Computed values

Q: What does DFT-HSE06 give for titanium platinum nickel silicide (Ti₂PtNiSi₂) [R3m, rhombohedral] (uniaxial [112̄0] strain of +2.4%)?
A: The calculated band gap is 1.27 eV.

Q: What does evGW@r2SCAN give for C10H8BrN3O2 [P21/m] (-1% biaxial strain in the (001) plane)?
A: The calculated band gap is 5.60 eV.

When unstrained ZrO2 (tetragonal, P42/nmc) is measured, the band gap is 5.8 eV.
Task: estimate the rSCAN result for zirconium oxide (ZrO₂) [P4₂/nmc, tetragonal] ([100]–[001] shear strain: +0.75%).
Answer: calculated band gap 4.58 eV

Q: What does DFT-HSE06 give for intermetallic YPd₅Al₄ [P4/mmm, tetragonal] (uniaxial [100] strain of +0.75%)?
A: The calculated band gap is 0.00 eV.

Task: estimate the vdW-DF2 result for BeTl2GeTe4 [I-42m] (I-42m order with 33% unlike pairs).
Answer: calculated band gap 0.00 eV

Task: estimate the DFT-HSE06 result for barium tin oxide (BaSn₂O₃) [C2/c, monoclinic] (P = 0.5 GPa).
Answer: calculated band gap 1.72 eV

Experiment gives Cr2B (Fddd) a band gap of 0 eV (a metal, no gap).
Q: What does DFT-PBEsol give for chromium boride (Cr₂B) [Fddd, orthorhombic]?
A: The calculated band gap is 0.00 eV.

Q: What does HSE12 give for Ta3SBr7 [Cm] (-1.5% uniaxial strain along [010])?
A: The calculated band gap is 1.85 eV.